crystal & space group & system & theory & remark & net moment [μB/atom] & expt. \\
\hline
AuCoErB2 & I-4m2, #119 & - & DFT (PBE) & - & 0.50 & - \\
manganous bromide (MnBr2) & - & ultrathin sheet, lattice fixed to that of FeBr2 & DFT (PBE) & - & 1.67 & - \\
PbCrO3 & Pm-3m & on the lattice of PbVO3 & DFT (PBE) & - & 0.40 & - \\
VAgOSe & Pmm2, #25 & - & WC & - & 0.47 & - \\
Co3Hf3Ge2Si & P-62m, #189 & - & PW91 & doubtful & 0.06 & - \\
BaFe2P2O8 & P-1 & - & LDA+U & - & 0.62 & - \\
FeAlBi2O6 & R3, #146 & uniaxial strain ε = +3% along [0001] & mBJ & not the ground state & 0.50 & - \\
Na4LuCrO5 & Cmcm & - & r2SCAN meta-GGA & - & 0.27 & - \\
Mn4Rb2O9 & P42/m, #84 & - & r2SCAN meta-GGA & - & 0.80 & - \\
Fe2ReYSi2 & Cmmm, #65 & - & SCAN & - & 0.65 & - \\
trimanganese tellurate (Mn3TeO6) & R-3, #148 & - & r2SCAN meta-GGA & - & 0.00 & - \\
MnCoGe & P63/mmc & +2% biaxial strain in the (0001) plane & r2SCAN meta-GGA & - & 1.46 & unstrained MnCoGe (Ni2In type, P63/mmc): saturation moment per atom = 0.92 μB (approximate) \\
vanadium(IV) sulfide (VS2) & Pa-3, #205 & (001) plane strained biaxially by -1% & DFT (PBEsol) & - & 0.47 & - \\
VMn2RbO7 & P2/c, #13 & - & PBE+U & - & 0.55 & - \\
FeInSr2Si2 & Pnma, #62 & - & DFT (PBE) & - & 0.13 & - \\
Fe6LuKO8 & R-3, #148 & - & PBE+U & - & 0.00 & - \\
CaCoNiAs2 & I-4m2 & - & DFT (PBEsol) & - & 0.17 & - \\
L10 PdFe & P4/mmm & spins ferromagnetic & DFT-LDA & - & 1.61 & Fe0.5Pd0.5 (alloy, Fm-3m): saturation moment per atom = 1.604 μB \\
Ru2CaPbO6 & I-42m, #121 & uniaxial strain ε = -2% along [100] & DFT (PBE) & - & 0.34 & - \\
Hf3Mn3YGe6 & P6mm, #183 & - & DFT (PBEsol) & - & 0.42 & - \\
FeCsS2O8 & P-3m1, #164 & - & r2SCAN meta-GGA & - & 0.00 & - \\
iron distannide (FeSn2) & Fmmm, #69 & uniaxial strain ε = +1% along [001] & DFT (PBE) & - & 0.00 & - \\
NiPtCoFe & Pmm2, #25 & - & r2SCAN meta-GGA & - & 1.49 & Fe0.25Co0.25Ni0.25Pt0.25 (alloy, Fm-3m): saturation moment per atom = 1.456 μB (50 K, isothermal magnetization curve) \\
CoCuBaAs2 & F222, #22 & - & DFT-LDA & - & 0.00 & - \\
CoFeTe2 & Imm2, #44 & +2.4% biaxial strain parallel to (001), zero out-of-plane strain & DFT (PBEsol) & - & 0.42 & - \\
Cr2KCsF8 & P4/nmm, #129 & - & r2SCAN meta-GGA & - & 0.00 & - \\
VTlAg2O4 & Pmn21, #31 & - & r2SCAN meta-GGA & - & 0.00 & - \\
CuNi2 & I4/mmm, #139 & - & DFT (PBEsol) & - & 0.31 & - \\
Fe2Ag6Na8O9 & P-3, #147 & - & PBE+U & - & 0.00 & - \\
VTi2HfO8 & P2, #3 & uniaxial strain ε = +2% along [010] & DFT-LDA & - & 0.08 & - \\
MnCuSb & I-4m2, #119 & [001] axis strained by +2%, remaining dimensions unchanged & DFT (PBEsol) & - & 0.00 & - \\
CoIr & R-3m, #166 & uniaxial strain ε = +2.4% along [0001] & optB88-vdW & - & 0.00 & - \\